First-principles data

compound, space group, system, theory, theoretical band gap [eV], measured
InAl3SbAs3, P3m1, +3% biaxial strain in the (10-10) plane, DD-RSH-CAM, 0.78, -
LaAg4In2, I4/mmm, -, hybrid DFT (HSE06), 0.00, -
SrMgIrGa, R3m, on the lattice of SrMgNiGa, HSE12, 0.00, -
CdHg2Te2Se, Cmc2_1, -, hybrid DFT (HSE06), 0.46, -
Ca4Po3Te, Pm-3m, +2.4% biaxial strain in the (001) plane, LDA (VWN), 1.41, -
CsCa2TaO5, Immm, on the lattice of RbCa2TaO5, CAM-B3LYP, 8.02, -
InGaTe, P3m1, "+2% uniaxial strain along [0001], other dimensions held", HISS+SOC, 0.00, -
Li4SrAs2, R-3m, on the lattice of Li4SrP2, DFT (PBEsol), 0.67, -
Zn2OS, I-42d, -, hybrid DFT (HSE06), 2.48, ZnO0.5S0.5 (alloy): band gap 2.6 eV (film)
ThTlInF6, P-6, +3% biaxial strain in the (0001) plane, hybrid DFT (HSE06), 3.51, -
Ba2CoAuN, P4/mmm, at 3 GPa, DFT-LDA, 0.00, -
Ca2BiSbO6, C2/m, on the lattice of Ca2InSbO6, DFT (r2SCAN), 3.01, -
RbKSeS, P3m1, -, DFT-LDA, 0.76, -
ilmenite-type ZnGeO3, R-3, -, DFT (PBEsol), 2.37, -
KLaBaF6, P-6, on the lattice of KLaPbF6, hybrid DFT (HSE06), 9.21, -
HfZrCo4, F-43m, -, hybrid DFT (HSE06), 0.00, -
alpha-SnS, Pnma, -1.5% biaxial strain in the (001) plane, DFT-LDA, 0.84, "unstrained SnS (orthorhombic, Pnma): band gap 1.08 eV (single crystal, 300 K, indirect, optical absorption)"
MgZn4S4Te, R3m, on the lattice of CdZn4S4Te, hybrid DFT (HSE06), 1.18, -
InBiTe2, R3m, -, B1WC, 0.83, -
SrCa2LaNi, P4/mmm, -2.25% biaxial strain in the (100) plane, r2SCAN+rVV10, 0.00, -
MgTi2Sn, P4/mmm, on the lattice of MgSc2Sn, DFT (PBEsol), 0.00, -
BaTeSeS, Pmm2, -, hybrid DFT (HSE06), 0.00, -
Zr2CSn, R-3m, -, hybrid DFT (HSE06), 0.00, -
CdHgZnSe3, Cm, -, DD-r2SCANH, 1.22, -
Au3AsTe4, I-42m, +2.25% biaxial strain in the (001) plane, hybrid DFT (HSE06), 0.00, -
Ru5Cu3, P-6m2, on the lattice of Ru5Pt3, hybrid DFT (HSE06), 0.00, -
MgZnGe2P4, I-4, -, hybrid DFT (HSE06), 2.01, -
OsRuFe2P8, C2/m, "+2% uniaxial strain along [001], other dimensions held", r2SCAN0, 2.41, -
wurtzite BP, -, +2.25% biaxial strain in the (11-20) plane, hybrid DFT (HSE06), 1.70, "unstrained BP (F-43m): band gap 2.2 eV (powder, optical spectroscopy)"
Ti3InO, Pm-3m, -, HISS, 0.00, -
LaAlPAs, Cc, on the lattice of InAlPAs, r2SCAN50, 2.99, -
Sn3Zn3Te5Se, Cm, -, vdW-DF2, 0.43, -